{"formula": "ZrNb2N3", "sg": "P-3m1", "case": "at 6 GPa", "xc": "PBEsol", "average DOS within approximately ±0.2 eV of the Fermi level [states/eV per atom]": 0.394}
{"formula": "Co2PdPtCu4", "sg": "P4mm", "xc": "r²SCAN", "average DOS within approximately ±0.2 eV of the Fermi level [states/eV per atom]": 0.587, "spin polarization near EF [%]": -45.15, "maximum atom-resolved spin moment [Bohr magnetons]": 2.030}
{"formula": "monoclinic AlInN₅Sc₃", "sg": "Cm, No. 8", "xc": "MS2", "CBM effective mass [mₑ]": 0.50}
{"formula": "tetragonal Ni", "sg": "I4/mmm, No. 139", "measured": "Ni (Fm-3m): volume 10.94 Å³/atom (diffraction)", "xc": "EAM (force field)", "cell volume per atom [Å^3/atom]": 11.2}